rhombohedral MgZn3S2Se2 [R-3m, #166] (at the lattice parameters of MgCd3S2Se2) was studied in r2SCAN, where its min. optical phonon freq. at Γ (imag. as negative) equals -103.6 cm⁻¹.

monoclinic CaO2 [C2/c, #15] was studied in r2SCAN, where its min. optical phonon freq. at Γ (imag. as negative) equals 168.5 cm⁻¹, its average ε∞ equals 3.202 and its static refractive index n(0) averaged over directions equals 1.790. Experimentally, CaO2 (tetragonal, I4/mmm) has a refractive index of 1.895 (at 589 nm).

orthorhombic BiMoN3 [Cmcm, #63] (at the lattice parameters of YMoN3) was studied in PBEsol, where its min. optical phonon freq. at Γ (imag. as negative) equals -86.35 cm⁻¹.

Within r2SCAN, B2 RhAl [Pm-3m, #221] (-1% (110) biaxial strain) is found to have a min. optical phonon freq. at Γ (imag. as negative) of 285.3 cm⁻¹.

Within PBEsol, trigonal CuAsS [P-3m1, #164] (-1.6% (10-10) biaxial strain) is found to have a min. optical phonon freq. at Γ (imag. as negative) of 49.23 cm⁻¹.

CsCl-type TiRu (+6.75% shear, axes [001] and [110]) was studied in optB86b-vdW, where its min. optical phonon freq. at Γ (imag. as negative) equals 207.8 cm⁻¹.

Within PBEsol, wolframite-type ZnWO4 (under uniaxial strain of +1.2% in the [001] direction) is found to have a min. optical phonon freq. at Γ (imag. as negative) of 86.51 cm⁻¹, an average ε∞ of 5.448 and a static refractive index n(0) averaged over directions of 2.334. In experiments on unstrained ZnWO4 (P2/c), the refractive index is 2.2.

quartz-type GeO2 (+6.75% shear, axes [1-100] and [11-20]) was studied in r2SCAN, where its min. optical phonon freq. at Γ (imag. as negative) equals 117.4 cm⁻¹, its average ε∞ equals 2.957 and its static refractive index n(0) averaged over directions equals 1.720. As measured, unstrained GeO2 (P42/mnm) has an electronic permittivity of 4.4 (along c). As measured, unstrained GeO2 (hexagonal, P3121) has a refractive index of 1.71.